compound & space group & system & expt. & theory & remark & result \\
\hline
CaTcO3 & Pnma & at 300 K & - & r2SCAN & - & lattice thermal conductivity 8.9 W/(m K); isotopically pure lattice thermal conductivity 9.0 W/(m K); lattice thermal conductivity in 100 nm grains 6.2 W/(m K); lattice thermal diffusivity 3.2 mm²/s; isochoric heat capacity 2.80 MJ/(m³ K); heat capacity weighted anharmonic linewidth percent of frequency 1.5 \\
paralaurionite (lead chloride hydroxide) & - & valence-band holes & - & r2SCAN+SOC & - & highest power factor over relaxation time (300 K) 11 ×10¹⁰ W/(m K² s); highest power factor over relaxation time (600 K) 20 ×10¹⁰ W/(m K² s); highest power factor over relaxation time (900 K) 26 ×10¹⁰ W/(m K² s) \\
cubic Co3MnTe4 & #215 & - & - & r2SCAN & - & rms displacement along one axis at 0 K (Co) 0.048 Å; rms displacement along one axis at 0 K (Mn) 0.048 Å; rms displacement along one axis at 0 K (Te) 0.041 Å \\
Ni2In-type strontium difluoride & - & - & SrF2 (C1, Fm-3m): refractive index = 1.442 (at 589 nm); SrF2 (Fm-3m): electronic permittivity = 2.08 (square of refractive index, labelled sodium D line); SrF2 (fluorite, Fm-3m): zone-centre LO phonon = 382 cm⁻¹ (298 K) & r2SCAN & has imaginary modes & electronic permittivity 2.41; refractive index 1.55; birefringence 0.046; reflectance below the gap 0.047; electronic polarisability 3.20 Å³ per formula unit; highest polar longitudinal frequency 455 cm-1 \\
Ba3SrGe2 & Ibam & holes & - & r2SCAN+SOC & The undoped crystal's own electrons and holes change the coefficient by 10 μV/K or more up to 10¹⁹ per cm³ at 300 K, up to 10¹⁹ at 600 K and up to 10²⁰ at 900 K, and the second set's often at heavier doping and lower temperature too. Those values, of which some even have their sign reversed, hang on the gap, and on giving electrons and holes the same relaxation time. r2SCAN usually makes a gap too narrow. HSE06 gives these bands a gap of 0.24 eV & highest power factor over relaxation time (300 K) 6.2 ×10¹⁰ W/(m K² s); highest power factor over relaxation time (600 K) 17 ×10¹⁰ W/(m K² s); highest power factor over relaxation time (900 K) 24 ×10¹⁰ W/(m K² s) \\
cubic BaSc2O4 & #227 & - & BaSc2O4 (C2/c): volume = 14.01 Å³/atom (diffraction) & r2SCAN & - & volume 15.0 Å³/atom \\
ZnCo(PO4)(OH) & P-1 & - & - & r2SCAN+U & - & vibrational free energy (50 K) 108 meV/atom; vibrational free energy (100 K) 106 meV/atom; vibrational free energy (200 K) 98 meV/atom; vibrational free energy (298 K) 84 meV/atom; vibrational free energy (600 K) 9 meV/atom; vibrational free energy (1000 K) -140 meV/atom \\
cubic Mg3CdS4 & #215 & electron carriers & - & r2SCAN+SOC & - & Seebeck coefficient at 900 K (doping 1e+18 per cm³) -465 μV/K; Seebeck coefficient at 900 K (doping 1e+19 per cm³) -271 μV/K; Seebeck coefficient at 900 K (doping 1e+20 per cm³) -107 μV/K \\